Computed values

Task: estimate the r2SCAN result for orthorhombic MnB in Cmcm, orthorhombic.
Answer: highest mode slope 3.7 cm-1/GPa, highest mode Gruneisen parameter 1.25 and bulk modulus 249 GPa

Task: estimate the r2SCAN result for post-perovskite CaIrO₃.
Answer: highest mode slope 6.3 cm-1/GPa, highest mode Gruneisen parameter 1.73, least Gruneisen parameter of modes from 50 cm-1 0.69 and bulk modulus 177 GPa
Experimentally, CaIrO3 (Cmcm) has a bulk modulus of 180.2 GPa (powder, in situ x-ray diffraction under pressure).